{"compound": "Ru2FeSn", "space_group": "Fm-3m", "system": "double counting: fixed, kelvin: 600", "method": "PBEsol+DMFT at 600 K with a fixed double counting, paramagnetic", "DMFT gap in the paramagnetic phase [eV]": 0.0, "maximum single-axis long-lived local moment of the paramagnetic phase from DMFT [μB]": 2.8, "largest DMFT instantaneous local moment m_inst along the spin quantisation axis [μB]": 2.99}
{"compound": "orthorhombic perovskite KCaF3", "method": "PBE", "calculated bandgap energy [eV]": 6.66, "measured": "band gap = 10.86 eV"}
{"compound": "La3ThPSe5", "space_group": "P21/m, no. 11", "method": "r2SCAN+rVV10", "net magnetic moment μ [μ_B/atom]": 0.00}
{"compound": "Rb3La2Sb3", "space_group": "Pmmn", "method": "HSE06", "calculated min. direct gap [eV]": 1.00}
{"compound": "UNi3B2", "space_group": "P6/mmm, no. 191", "method": "r2SCAN", "volume [Å³/atom]": 11.1}
{"compound": "Mn2Fe2Zn", "space_group": "P4/nmm, no. 129", "method": "r2SCAN", "net magnetic moment μ [μ_B/atom]": 0.00}
{"compound": "Mo2O3", "space_group": "Ia-3, no. 206", "method": "r2SCAN+U", "E_form [eV per atom]": -1.84}
{"compound": "ilmenite-type MnGeO3", "method": "r2SCAN+rVV10", "crystal density [g cm⁻³]": 5.63, "ΔE vs. competing phases [meV atom⁻¹]": -11, "cohesive energy [eV per atom]": 5.15, "measured": "MnGeO3 (orthopyroxene (enstatite type), Pbca): density = 4.777 g/cm³ (X-ray lattice constants)"}
{"compound": "Zr5Si3", "space_group": "I4/mcm, no. 140", "method": "r2SCAN", "volume [Å³/atom]": 19.0, "measured": "Zr5Si3 (P63/mcm): volume = 18.71 Å³/atom (diffraction)"}
{"compound": "TbRh2Pd2Cd3", "space_group": "Pn-3m, no. 224", "method": "r2SCAN", "volume [Å³/atom]": 17.4}
{"compound": "Re2NiBe2Si", "space_group": "Cmcm, no. 63", "system": "spin polarisation off", "method": "r2SCAN", "shear elastic modulus [GPa]": 177, "Young's modulus (Y) [GPa]": 440}
{"compound": "SrCaSi", "space_group": "Pnma", "method": "LAK", "crystal density [g cm⁻³]": 2.85, "ΔE vs. competing phases [meV atom⁻¹]": -21}